Computed values

crystal, symmetry, system, method, remark, volume [Å³/atom], experiment
BaCa₃Rh₆Cu₂, "R3m, rhombohedral", -1.2% uniaxial strain along [0001], MACE-MPA-0 (machine-learned potential), -, 18.5, -
beta-Cu₂As₂O₇, -, -1.6% uniaxial strain along [001], PET-OMat-S (machine-learned potential), -, 13.2, "unstrained Cu2As2O7 (C2/c): volume 12.40 Å³/atom (293 K, diffraction)"
WPtNi6, P4/mmm, -, r2SCAN, -, 11.7, -
C₄H₆I₂N₂Zn, "Cmcm, orthorhombic", -, r2SCAN+D3(BJ), -, 16.9, "volume 17.37 Å³/atom (220 K, diffraction)"
Ru₃Pt, "Imm2, orthorhombic", -, HSE06, -, 13.6, -
ThSi2-type YSi₂, -, -, MACE-MPA-0 (machine-learned potential), -, 19.1, YSi2 (P6/mmm): volume 17.71 Å³/atom (diffraction)
C₂₈H₁₆N₂, "C2/c, monoclinic", at 3 GPa, r2SCAN+D3(BJ), -, 8.6, "C28H16N2 (C2/c) at ambient pressure: volume 10.38 Å³/atom (190 K, diffraction)"
CoAg, "P2₁/m, monoclinic", -, PBEsol, -, 13.8, -
YGa₃, "Pm3̄m, cubic", -1% biaxial strain in the (001) plane, LDA, -, 17.7, -
Ta₂Al₃, "Cmcm, orthorhombic", at 5 GPa, EAM (force field), doubtful: it relaxed to a cell whose proportions differ from the given one's by over 8%, 17.3, -
LiH, "Fm3̄m, cubic", -, PBEsol+D3(BJ), -, 7.5, volume 8.16 Å³/atom (diffraction)
LiAgSiSSe₂, "P2₁, monoclinic", -, r2SCAN, -, 22.5, -
Cu₂Te, "Cmcm, orthorhombic", -, r2SCAN+rVV10+SOC, -, 19.5, -
Rb₂KCu₃Bi₂, "R3̄m, rhombohedral", -, MACE-MPA-0 (machine-learned potential), -, 32.5, -
AlYAg₂, "Fm3̄m, cubic", -, WC, -, 19.2, -
RbAgSiF₆, "P312, trigonal", -, LDA, -, 15.5, -
WGeO₄, "P4/mmm, tetragonal", -, PET-OMat-S (machine-learned potential), -, 10.1, -
GeSi₄C, "Imm2, orthorhombic", +2.4% uniaxial strain along [010], PBEsol, -, 17.1, -
Y₂ScNi₉, "R3̄m, rhombohedral", -, r2SCAN, -, 13.8, -
AgSn₂Sb, "R3̄m, rhombohedral", -, r2SCAN, -, 26.3, -
CoFeAl, "I4mm, tetragonal", -, PBEsol, -, 11.4, -
Cu₂CdSnSe₄, "Fmm2, orthorhombic", -, r2SCAN, -, 24.6, Cu2CdSnSe4 (I-42m): volume 24.26 Å³/atom (diffraction)
PdPt₃Se₈, "R3̄, rhombohedral", -, GFN1-xTB (tight binding), -, 19.8, -
CsTl₂OCl, "P4/mbm, tetragonal", -, LDA, -, 26.8, -